Calculated properties

Calculations on Li<sub>4</sub>AgF<sub>5</sub> (space group R-3m) with r2SCAN+rVV10 yield a volume of 9.3 Å³/atom. With DFT-r2SCAN, we obtain for RaNiMn2O6 (space group C2/m) a formation energy of -2.14 eV/atom. With DFT-r2SCAN, we obtain for CsYF<sub>3</sub> (space group Pm-3m) (spin-unpolarized) a volume of 19.5 Å³/atom. With r2SCAN+rVV10, we obtain for BaCu2Se2 (space group I4/mcm) a formation energy of -0.94 eV/atom. Calculations on Mn<sub>2</sub>BiSb (space group P6<sub>3</sub>/mmc) with DFT-r2SCAN yield a largest atomic moment of 4.17 μB, a size of the spin polarisation at Fermi level of 73 % and a lead of parallel spins over the best other order of 76 meV per magnetic atom. In the lab, Co9S8 (Fm-3m) shows a volume of 14.39 Å³/atom (diffraction). With r2SCAN+rVV10, we obtain for nonacobalt octasulfide (space group Fm-3m) (spin-unpolarized) a volume of 13.3 Å³/atom. With HSE06+D3, we obtain for KY<sub>2</sub>BiS<sub>6</sub> (space group Cm) a volume of 25.6 Å³/atom. Calculations on V<sub>7</sub>Be (space group Pm-3) with DFT-PBE yield a formation energy of 0.02 eV/atom. Calculations on Mg2SeS (space group I-42d) with DFT-HSE06 yield a theoretical band gap of 3.94 eV. Calculations on lithium zirconium nitride (space group P-3m1) with DFT-r2SCAN yield a volume of 10.1 Å³/atom. Calculations on CsRbAt2 (space group I41/amd) with DFT-HSE06 yield a theoretical least direct gap of 3.95 eV. Calculations on HfZrIr (space group Pnma) with DFT-r2SCAN yield a net magnetic moment of 0.00 μB/atom.